Simulation summary

[QSGW] KLiS (P-6m2): calculated VBM–CBM gap = 5.10 eV
[HSE06@PBE] AlPSe₄ (I4̄, No. 82): calculated VBM–CBM gap = 1.98 eV
[HSEsol] lanthanum oxyselenide (P3̄m1, No. 164): calculated VBM–CBM gap = 3.25 eV
[HSE12] CaMg2Au3 (P4/mmm): calculated VBM–CBM gap = 0.00 eV
[HSE] GaNiV₄C₂ (P6̄m2, No. 187): calculated VBM–CBM gap = 0.00 eV
[PBEsol0] bismuth niobate (Cmc2₁, No. 36), (001) biaxial strain, ε∥ = +2%, ε⊥ = 0: calculated VBM–CBM gap = 4.25 eV; vs experimental value: unstrained BiNbO4 (phase not stated): band gap 3.5 eV
[GGA-PBEsol] GaIn₂Hf (I4̄m2, No. 119): calculated VBM–CBM gap = 0.00 eV
[LAK] Mn3Fe5 (R32): calculated VBM–CBM gap = 0.00 eV
[GW (G0W0 from PBEsol)] PbSn₂Ge₃Te₆ (P1, No. 1): calculated VBM–CBM gap = 0.40 eV
[DFT-LDA] Te₂Se (P6₃mc, No. 186), at 1.5 GPa: calculated VBM–CBM gap = 0.30 eV
[GLLB-SC] ordered Ba₀.₅Ca₀.₅Te (P4/mmm, No. 123): calculated VBM–CBM gap = 3.17 eV
[HSE] TaRu2Ti (Fm-3m): calculated VBM–CBM gap = 0.00 eV
[HSE] CuAgAu₂ (Cmmm, No. 65): calculated VBM–CBM gap = 0.00 eV
[HISS+SOC] ordered In₀.₇₅Al₀.₂₅P (I4̄2m, No. 121), biaxial ε∥ = -1.6%, (100) plane: calculated VBM–CBM gap = 2.43 eV; vs experimental value: In0.75Al0.25P (alloy, P63mc): band gap 2.05 eV (nanostructure, 300 K, cathodoluminescence)
[PBEsol+DMFT] CuAlCo (I4mm, No. 107): calculated VBM–CBM gap = 0.00 eV
[r²SCAN] Ti₂MoHfN₄ (Pmmm, No. 47), in the unit cell of HfZrTi₂N₄: calculated VBM–CBM gap = 0.00 eV
[HSE] HfPb₂Se₄ (I4/mmm, No. 139): calculated VBM–CBM gap = 0.89 eV
[DD-r²SCANH] cinnabar (mercury sulfide) (P3₂21, No. 154), biaxial ε∥ = +2%, (0001) plane: calculated VBM–CBM gap = 2.53 eV; vs experimental value: unstrained HgS (red HgS, P3121): band gap 2.1 eV
[HISS] Cd₅Au (P6̄2m, No. 189): calculated VBM–CBM gap = 0.00 eV
[HSEsol] TaSrO₃ (Imma, No. 74): calculated VBM–CBM gap = 0.00 eV
[TASK] AlGa₄Sb₃As₂ (Imm2, No. 44): calculated VBM–CBM gap = 0.90 eV
[BEEF-vdW] BaPdNiSi (R3m), on the lattice of BaPdNiGa: calculated VBM–CBM gap = 0.00 eV
[HSE] NiTaGe (P6̄m2, No. 187): calculated VBM–CBM gap = 0.00 eV
[HISS+SOC] InTi₂ZrC (P4/mmm, No. 123): calculated VBM–CBM gap = 0.00 eV
[HSE] Nb₃Ta₃As₃SbP₂ (C2, No. 5): calculated VBM–CBM gap = 0.00 eV
[HSE] V2Fe (Fddd): calculated VBM–CBM gap = 0.00 eV
[DFT-LDA] ordered W₀.₅Mo₀.₅C (Amm2, No. 38): calculated VBM–CBM gap = 0.00 eV; vs experimental value: W0.5Mo0.5C (hexagonal, P-6m2): band gap 0 eV (a metal, no gap)
[HSE] Zn2Al (Cmmm), on the lattice of Ag2Al: calculated VBM–CBM gap = 0.00 eV
[r²SCAN] NiIr (Pm3̄m, No. 221), in the unit cell of IrAl: calculated VBM–CBM gap = 0.00 eV
[HSE] GaAlBaPo₄ (I222, No. 23): calculated VBM–CBM gap = 0.98 eV
[revPBE0] RaP2O6 (P-31m), on the lattice of RaAs2O6: calculated VBM–CBM gap = 6.04 eV
[PBEsol+DMFT] Al₃Fe₂Mn (P4/mmm, No. 123): calculated VBM–CBM gap = 0.00 eV